Calculated properties

We ran rVV10 on alpha-Mg3Bi2 (P-3m1) and found that its lattice constant a is 4.728 Å and its lattice constant c is 7.497 Å. In experiments on it, a = 4.666, c = 7.401 Å (D5_2 (La2O3 type)).
When TiAu2 (I4/mmm) is calculated with r2SCAN+D4, the energy of formation is -0.49 eV per atom.
When β-PdH is calculated with rev-vdW-DF2, the lattice constant a is 4.109 Å. In experiments on it, a = 4.09 Å.
When chalcopyrite LiInTe2 (I-42d) is calculated with MS2, the volume is 33.1 Å³ per atom.
We ran vdW-DF3-opt2 on Cs2W3O9(TeO3) (P6_3) and found that its isotropic shear modulus is 32.8 GPa, its isotropic Young's modulus is 83.2 GPa, its isotropic Poisson's ratio is 0.269, its elastic constant C11 is 163 GPa, its elastic constant C12 is 61.5 GPa and its elastic constant C13 is 32.0 GPa.
We ran revPBE+D3 on cubanite (CuFe2S3) (Pnma) (remark: D3 may have made this false; it relaxed far from the starting structure) and found that its lattice constant a is 5.987 Å, its lattice constant b is 10.051 Å and its lattice constant c is 6.239 Å. As measured, it has a = 6.234, b = 11.12, c = 6.468 Å (diffraction, on the paper's own axes).
We ran r2SCAN0 on Ru3Sn7 (Im-3m) and found that its lattice constant a is 9.303 Å. Measurements on it find a = 9.351 Å (Ir3Sn7 type (D8f)).
When BGO (Bi4Ge3O12) is calculated with BLYP (remark: of the electrons alone, at long wavelengths), the refractive index is 2.10 and the birefringence is 0.000. When it is measured, the refractive index is 2.07 (single crystal, at 850 nm).
We ran vdW-DF2 on CaF2 (Fm-3m) and found that its isotropic shear modulus is 39.0 GPa, its isotropic Young's modulus is 101 GPa, its isotropic Poisson's ratio is 0.292, its elastic constant C11 is 156 GPa, its elastic constant C12 is 43.0 GPa and its elastic constant C13 is 43.0 GPa. In experiments on CaF2 (Fm-3m), the shear modulus is 42.58 GPa (fluorite, 298 K, Hill average of single-crystal constants, pulse ultrasonic), the Young's modulus is 111 GPa (polycrystal, coarse-grained), the Poisson's ratio is 0.29 (fluorite, isotropic polycrystal average), the C11 is 170.78 GPa (single crystal, 293 K) and the C12 is 47 GPa (single crystal, 298 K).
We ran G0W0@r2SCAN on LiNbO3-type LiTaO3 (r²SCAN-relaxed geometry) and found that its calculated least direct gap is 5.96 eV. Experimentally, LiTaO3 (R3c) has a smallest direct gap of 4.9 eV (298 K).
We ran GGA-PBEsol on hcp Tc (P63/mmc) and found that its volume is 14.0 Å³ per atom. In the lab, it shows a volume of 14.30 Å³/atom (diffraction).
We ran PBE+D3 on NiAs-type AuSn and found that its energy of formation is -0.16 eV per atom. As measured, it has a formation enthalpy of -30.5 kJ/mol (at 273 K, by metal solution calorimetry).